| Compound | Symmetry | System | Functional | Calculated energy gap [eV] | experiment |
|---|---|---|---|---|---|
| Br6 Cr1 Mg1 Rb1 | P312, No. 149 | - | M08-HX | 5.53 | - |
| A15 Nb₃Si | - | -2.4% biaxial strain in the (111) plane | DFT-LDA | 0.00 | unstrained Nb3Si (A15, Pm-3n): band gap = 0 eV (a metal, no gap) |
| Ca1 O6 Y2 Zr1 | R3, No. 146 | +6.75% shear strain between [0001] and [11-20] | B1WC | 6.01 | - |
| Ti3Br2Cl4 | P3m1 | - | rev-vdW-DF2 | 0.36 | - |
| Ti2PtCuAl2 | P-6m2 | -1.6% uniaxial strain along [1-100] | HSE06 hybrid DFT | 0.00 | - |
| wolframite-type MgWO4 | P2/c | +1% biaxial strain in the (001) plane | QSGW | 6.28 | MgWO4 (P2/c): optical gap = 4.17 eV (at an unstated temperature, by ultraviolet–visible spectroscopy, on a sample made by solid-state reaction) |
| C₄H₄GaI₃N₂ | P-1, No. 2 | +1.6% biaxial strain in the (001) plane, other dimensions held | HSE06+D3(BJ) | 3.35 | - |
| tetragonal pentamolybdenum trisilicide | - | +1.5% uniaxial strain along [110] | DFT-LDA | 0.00 | unstrained Mo5Si3 (I4/mcm): band gap = 0 eV (metallic, no gap) |